r2SCAN meta-GGA run on strontium nitrate (Pa-3) finished: formation energy = -1.17 eV per atom; vs measured: formation enthalpy -233.8 kcal/mol (298 K)
r2SCAN meta-GGA run on In2Hf3O9 (C2) finished: formation energy = -3.01 eV per atom
r2SCAN+rVV10 run on strontium peroxide (Pnma) finished: formation energy = -2.14 eV per atom; vs measured: SrO2 (I4/mmm): formation enthalpy -153.6 kcal/mol (298 K)
r2SCAN meta-GGA run on BaGa2Se3S (Ama2) finished: formation energy = -1.31 eV per atom
r2SCAN meta-GGA run on LaAc2GaN3 (P21) finished: formation energy = -1.24 eV per atom
r2SCAN+rVV10 run on Cd2Be3Se5 (C2) finished: formation energy = -0.82 eV per atom
r2SCAN meta-GGA run on Y3PdAg (R3) finished: formation energy = -0.46 eV per atom
r2SCAN+rVV10 run on copper monotelluride (P-3m1) finished: formation energy = 0.03 eV per atom; vs measured: CuTe (Pmmn): formation enthalpy -23.19 kJ/mol, or -0.1202 eV/atom (powder, 298 K, high-speed emf)
r2SCAN meta-GGA run on CsZr2V3O12 (P213) finished: formation energy = -2.97 eV per atom
r2SCAN meta-GGA run on S4O11 (P21) finished: formation energy = -1.10 eV per atom
r2SCAN meta-GGA run on Ti4N5 (C2/m) finished: formation energy = -1.75 eV per atom
r2SCAN meta-GGA run on TaMnCo2Sb2 (P-4m2) finished: formation energy = -0.26 eV per atom
r2SCAN+rVV10 run on AgBe2Au3O8 (P21/m) finished: formation energy = -0.97 eV per atom
r2SCAN+rVV10 run on WBS4 (P21) finished: formation energy = -0.67 eV per atom
r2SCAN+rVV10 run on SnSb2 (P-3m1) finished: formation energy = 0.00 eV per atom
r2SCAN meta-GGA run on Nd2AlN3 (C2/c) finished: formation energy = -1.56 eV per atom